First-principles data

BaCaPBr (R3m, #160) by r²SCAN+rVV10 -> cell volume per atom 31.5 Å³/atom
AcZnAsO (P4/nmm, #129) by DFT (r2SCAN) -> cell volume per atom 20.4 Å³/atom
ThSnH (Cmcm, #63) by DFT (r2SCAN) -> cell volume per atom 20.0 Å³/atom
TcNiIr (Cmcm, #63) by DFT (r2SCAN) -> cell volume per atom 13.0 Å³/atom
NaLuHg2O4 (C2/m) by DFT-PBEsol -> cell volume per atom 16.0 Å³/atom
AgMnBr₃ (R-3, #148) by r²SCAN+U+rVV10 -> cell volume per atom 26.0 Å³/atom
inverse spinel zinc orthostannate (Imma, #74) by DFT (r2SCAN) -> cell volume per atom 11.6 Å³/atom
Rb₃YF₆ (R-3, #148) by DFT (r2SCAN) -> cell volume per atom 21.2 Å³/atom [expt.: Rb3YF6 (I4/mmm): volume 20.16 Å³/atom (diffraction)]
YPd2Sn (Fm-3m) by DFT (r2SCAN) -> cell volume per atom 19.2 Å³/atom [expt.: volume 18.81 Å³/atom (diffraction)]
CsHBr₄ (C2/m, #12) by DFT (r2SCAN) -> cell volume per atom 33.4 Å³/atom
TiNbSn (Pnma) by DFT (r2SCAN) -> cell volume per atom 18.6 Å³/atom
Cs₂KYF₆ (Fm-3m, #225) by hybrid DFT (HSE06) -> cell volume per atom 21.6 Å³/atom [expt.: volume 21.06 Å³/atom (diffraction)]